Calculated properties

[DFT (r2SCAN)] Ti9Si2C6 [P-31m]: average volume per atom = 13 Å^3/atom
[r2SCAN+rVV10] MnIn14GeTe8Se16 [P1]: average volume per atom = 33 Å^3/atom
[DFT (r2SCAN)] C14 CeOs2: average volume per atom = 18 Å^3/atom
[r2SCAN+rVV10] Pd3Cu2Au4Sn [Pmmm]: average volume per atom = 16 Å^3/atom
[hybrid DFT (HSE06)] tellurium(VI) oxide [P2_1/m]: average volume per atom = 12 Å^3/atom [experiment: TeO3 (R-3c): volume = 11.35 Å³/atom (diffraction)]
[DFT (r2SCAN)] BaCa6Bi2SiO6 [Cmcm]: average volume per atom = 21 Å^3/atom
[r2SCAN+rVV10] BaMg2Ga2N4 [P4/m]: average volume per atom = 13 Å^3/atom
[hybrid DFT (HSE06)] silver tantalate [R-3c]: average volume per atom = 12 Å^3/atom [experiment: AgTaO3 (R3c): volume = 12.10 Å³/atom (diffraction)]
[r2SCAN+rVV10] alpha-PbO2-type tin(IV) oxide [Pbcn]: average volume per atom = 12 Å^3/atom [experiment: SnO2 (P42/mnm): volume = 11.92 Å³/atom (diffraction)]
[r2SCAN+rVV10] TlMoS2 [P6_3/mmc]: average volume per atom = 20 Å^3/atom
[DFT (r2SCAN)] ZrNi2Zn3 [Imm2]: average volume per atom = 14 Å^3/atom
[r2SCAN+rVV10] magnesium germanium diarsenide [I-42d]: average volume per atom = 24 Å^3/atom
[DFT (r2SCAN)] calcium hafnium oxide [R-3]: average volume per atom = 13 Å^3/atom
[DFT (r2SCAN)] Cu21Mn3Si3O12(PO4)5 [P1]: average volume per atom = 11 Å^3/atom
[DFT (r2SCAN)] RuPt3 [R-3m]: average volume per atom = 15 Å^3/atom
[DFT (r2SCAN)] MgNb4C2 [P63/mmc]: average volume per atom = 15 Å^3/atom
[r2SCAN+rVV10] ScIn2W2N4 [R-3m]: average volume per atom = 13 Å^3/atom
[DFT (r2SCAN)] Nb8W7Si3B6 [I4/mcm]: average volume per atom = 13 Å^3/atom
[DFT (r2SCAN)] Ta2Bi [P4/nmm]: average volume per atom = 23 Å^3/atom
[r2SCAN+rVV10] Sn3Ge19Si4 [C2]: average volume per atom = 23 Å^3/atom
[DFT (LDA)] LaPt3Se4 [Pm-3n]: average volume per atom = 21 Å^3/atom
[DFT (r2SCAN)] BaIr2B2 [I4/mmm]: average volume per atom = 18 Å^3/atom
[DFT (r2SCAN)] HfTiSiN4 [P4_122]: average volume per atom = 11 Å^3/atom
[DFT (r2SCAN)] Cd4Ti5N4 [P-3m1]: average volume per atom = 13 Å^3/atom
[DFT (r2SCAN)] Ni4Hg2Ga3 [I4/mmm]: average volume per atom = 14 Å^3/atom
[DFT (r2SCAN)] Mn6Ga2B [I4/mmm]: average volume per atom = 13 Å^3/atom
[DFT (r2SCAN)] Na4LiInO4 [Pmmn]: average volume per atom = 14 Å^3/atom
[r2SCAN+rVV10] La7BiO12 [R-3]: average volume per atom = 18 Å^3/atom
[r2SCAN+rVV10] Pd3PtInAl [Pmn2_1]: average volume per atom = 15 Å^3/atom
[DFT (r2SCAN)] Zr3Sn2C2 [R-3m]: average volume per atom = 18 Å^3/atom
[DFT (r2SCAN)] Sc3Ti6C8 [P-31m]: average volume per atom = 12 Å^3/atom
[HSE06+D3] Ca4Cd5O8(OH)F [P-3m1]: average volume per atom = 12 Å^3/atom